Calculated properties

compound	space group	system	observed	theory	remark	net magnetic moment μ [μB per atom]
NiSnTa2O8	C2/m, No. 12	-	-	DFT-PBE	-	0.17
ordered Ba0.5Sr0.5RuO3	Imm2, No. 44	(001)-plane biaxial strain: +1%, cell clamped out of plane	-	DFT-PBE	-	0.39
CoPdB	Fmmm, No. 69	constrained to the CoNiB lattice	-	DFT-PBEsol	-	0.13
Rh3O4	Fd-3m, No. 227	-	-	HSEsol	-	0.00
AlNi	P4/mmm, No. 123	constrained to the AlCu lattice	-	DFT-r2SCAN	-	0.00
TaMnB4	P63mc, No. 186	ferromagnetic (0001) sheets with alternating magnetization	-	DFT-PBEsol	-	0.00
RuNi	P3m1, No. 156	-	-	WC	-	0.00
LiCrC2O6	R32, No. 155	-	-	DFT-PBE	-	0.30
MnGe3S2Se2	Imm2	-3% biaxial strain in the (001) plane	-	DFT-PBE	-	0.62
TiV2NbO8	Cmm2, No. 35	+1.12% shear deformation between [001] and [100]	-	DFT-PBEsol	-	0.25
Co5PdGe2Si	Amm2, No. 38	external pressure of 3 GPa	-	TPSS	-	0.47
rhombohedral perovskite lanthanum manganese oxide	-	FM	-	DFT-PBE	-	0.77
CsTiOSe	Pmm2	-	-	optB88-vdW	-	0.21
RuCo3Ag2	Pmmm, No. 47	constrained to the RuCo3Ni2 lattice	-	MS2	-	0.90
Ru11Co	Pmm2, No. 25	-	-	WC	-	0.05
manganous sulfide (MnS)	R-3m, No. 166	+3.6% (0001) biaxial strain	-	DFT-PBEsol	-	0.00
TaFe2B4	Immm, No. 71	-	-	DFT-PBE	-	0.29
Nb2MnB2	P4/mbm, No. 127	FM	-	DFT-PBE	-	0.07
VSnS4	P3m1, No. 156	-0.75% (0001) biaxial strain	-	DFT (LDA)	-	0.17
Re2Co4TlGa	R-3m, No. 166	-	-	WC	not the ground state	0.42
praseodymium cuprate (Pr2CuO4)	I4/mmm, No. 139	-	-	PW91	-	0.49
cobalt monoaluminide (CoAl)	R-3m, No. 166	+1% (0001) biaxial strain	-	DFT-PBE	-	0.68
Y6CoBr10	P-1, No. 2	-3% [100] uniaxial strain, lateral dimensions fixed	-	DFT-PBEsol	-	0.06
La3YMn2O8	P4mm, No. 99	-	-	DFT-r2SCAN	-	0.00
Cr2S3	R-3	on the lattice of Cr2Se3	-	DFT-PBEsol	-	0.00
VOCl	-	sheet, +1% biaxial strain in its plane	-	r2SCAN+rVV10	-	0.67
Sr3Ni2Au6Sn3	C2/m, No. 12	-	-	DFT-PBE	-	0.00
ZrVSe4	Pc, No. 7	+1.6% (001) biaxial strain	-	DFT-PBEsol	-	0.17
BaFeO3	Pm-3m, No. 221	constrained to the SrFeO3 lattice	unstrained BaFeO3 (cubic perovskite, Pm-3m): saturation moment per atom 0.7 μB (powder, in a saturating field, magnetisation)	DFT (LDA)	-	0.68
Co5Ni3SiGe3	P3m1, No. 156	external pressure of 12 GPa	-	DFT-r2SCAN	-	0.31
Eu3Co5Ni3Zn4	P63mc, No. 186	-	-	PBE+U	-	0.98
CoAuAg2	Pmm2, No. 25	ferromagnetic (010) sheets with alternating magnetization	-	DFT (LDA)	-	0.00